We ran HSE on SnCdPb2Te4 [Cccm] (+1.6% uniaxial strain along [100], other dimensions held) and found that its computed bandgap energy is 0.00 eV. When PbZr4C2Se [P-6m2] is calculated with LDA, the computed bandgap energy is 0.00 eV. When Pt2TiS2Se4 [Cm] (+3% shear strain between [100] and [010]) is calculated with HSE06+D3, the computed bandgap energy is 1.05 eV. We ran HSE on β-cristobalite SiO2 [I-42d] and found that its computed bandgap energy is 7.59 eV. Experiment gives SiO2 (amorphous, fused silica) a band gap of 9.0 eV (298 K). When Au7Nb6 [R-3m] is calculated with GGA-PBEsol, the computed bandgap energy is 0.00 eV. We ran HSE on ZrO2 [Pca21] (+4.5% shear strain between [010] and [100]) and found that its computed bandgap energy is 5.51 eV. As measured, unstrained ZrO2 (P21/c) has a band gap of 5.5 eV. We ran HSE06+D3(BJ) on Ga4Al4TeSe7 [P3m1] (+1.5% biaxial strain in the (0001) plane) and found that its computed bandgap energy is 1.60 eV. We ran HSE on ZnCu2GeS3Te [Cm] (P1 order with 50% unlike pairs) and found that its computed bandgap energy is 1.17 eV. We ran HSE on Al4InP4Sb [Imm2] (on the lattice of InAl4P4As) and found that its computed bandgap energy is 0.65 eV. We ran HSE on Al4N3P [Cm] (on the lattice of Ga4N3P) and found that its computed bandgap energy is 1.03 eV. When GaInZnSe3Te [P1] (-2.4% uniaxial strain along [100]) is calculated with HSE, the computed bandgap energy is 1.94 eV. When TaLiSe3 [R3c] is calculated with M11, the computed bandgap energy is 5.03 eV. We ran HSE on CdNaI3 [R-3] (+1% biaxial strain in the (0001) plane) and found that its computed bandgap energy is 3.27 eV. We ran r2SCANh on GaKBr6 [P1] (-3% uniaxial strain along [001], other dimensions held) and found that its computed bandgap energy is 3.11 eV. When Sn2PbSr3O9 [P-3m1] is calculated with SG4, the computed bandgap energy is 0.35 eV. We ran PBE0 on antiperovskite SnCa3O [Pm-3m] and found that its computed bandgap energy is 1.10 eV. We ran HSE on SnCr2MnSe6 [R3] and found that its computed bandgap energy is 0.60 eV. When AgCuF6 [P312] (+3.6% shear strain between [1-100] and [0001]) is calculated with r²SCAN, the computed bandgap energy is 0.00 eV. When Co2GeSi [Pmma] (on the lattice of Pt2GeSi) is calculated with GGA-PBEsol, the computed bandgap energy is 0.00 eV. We ran HISS on CuNiCo2 [P4mm] and found that its computed bandgap energy is 0.00 eV. When RbIF [I4/mmm] is calculated with PBE0, the computed bandgap energy is 3.18 eV. We ran HSE06+D3(BJ) on Ti2Se3Te [P-6m2] (-2.4% uniaxial strain along [0001]) and found that its computed bandgap energy is 0.00 eV. We ran HSE on Al2Cr3HfC2 [P3m1] and found that its computed bandgap energy is 0.00 eV. When NiFe2B [I-4] is calculated with HSE, the computed bandgap energy is 0.00 eV.